DFT results

Calculations on Cl substituting for Br (site 1 of 2) in Li2BrI (space group Cm) (1 in 12) with PBE0 yield a calculated largest energy gap near the Fermi level of 5.976 eV and a calculated electronic gap between occupied and empty levels of 5.976 eV. Calculations on the neutral point defect Te_Se (next to 3 Mo) in a sheet of WMo2Se3Te3 (27-atom supercell) with HSE06 yield a calculated largest energy gap near the Fermi level of 1.795 eV and a calculated electronic gap between occupied and empty levels of 1.795 eV. Calculations on the point defect Al_Cd (site 1 of 8) in Cd4S3Se (space group #160) (1 of 24 replaced) with HSE06 (remark: doubtful: the cell, or its vacuum, may be too small for this result) yield a calculated largest energy gap near the Fermi level of 1.017 eV. With HSE06, we obtain for the point defect Se_S in LaSF (space group #62) (Se doping level: 12.5%) a calculated largest energy gap near the Fermi level of 4.004 eV and a calculated electronic gap between occupied and empty levels of 4.004 eV. Experiment gives undoped LaSF (tetragonal, PbFCl type, P4/nmm) an optical gap of 3.0 eV (diffuse reflectance). Calculations on a neutral Ti vacancy (site 3 of 3) in Mg2HfTi3O10 (space group Cm) (48-atom cell) with HISS yield a calculated largest energy gap near the Fermi level of 3.143 eV, a calculated electronic gap between occupied and empty levels of 3.143 eV, a net spin magnetic moment per cell of 0.000 Bohr magnetons and a largest local magnetic moment (spin contribution) of 0.817 Bohr magnetons. With r²SCAN, we obtain for a neutral Tl vacancy in NaTlCdTe2 (space group C2/m) (30-atom cell) a calculated largest energy gap near the Fermi level of 1.479 eV and a calculated electronic gap between occupied and empty levels of 0.000 eV. With AM05, we obtain for the neutral point defect As_In (site 4 of 4) in In4Ga4P3As5 (space group #6) (32-atom supercell) a calculated largest energy gap near the Fermi level of 0.274 eV and a calculated electronic gap between occupied and empty levels of 0.274 eV. Calculations on the point defect Ti_Ga in chalcopyrite CuGaS2 (space group #122) (Ti doping level: 6.25%) with DD-PBE0 yield a calculated largest energy gap near the Fermi level of 1.648 eV, a calculated electronic gap between occupied and empty levels of 1.648 eV, a net spin magnetic moment per cell of 1 Bohr magnetons and a largest local magnetic moment (spin contribution) of 0.798 Bohr magnetons. In experiments on undoped CuGaS2 (chalcopyrite, I-42d), the band gap is 2.5 eV (298 K, direct). With HSE06, we obtain for BaGa4O7 (space group C2/c) a calculated largest energy gap near the Fermi level of 4.248 eV and a calculated electronic gap between occupied and empty levels of 4.248 eV. Calculations on SrCuInS3 (space group Cmcm) with TASK yield a calculated largest energy gap near the Fermi level of 1.288 eV and a calculated electronic gap between occupied and empty levels of 1.288 eV. Calculations on K2MgSnTe4 (space group #121) with r²SCAN yield a calculated largest energy gap near the Fermi level of 1.284 eV and a calculated electronic gap between occupied and empty levels of 1.284 eV. With HSE06, we obtain for the neutral point defect V_S (site 3 of 4) in CdZnSSe (space group #160) (48-atom supercell) a calculated largest energy gap near the Fermi level of 1.578 eV and a calculated electronic gap between occupied and empty levels of 1.578 eV. Measurements on Cd0.5Zn0.5S0.5Se0.5 (wurtzite, P63mc) find a band gap of 2.43 eV (film, 300 K, optical transmission).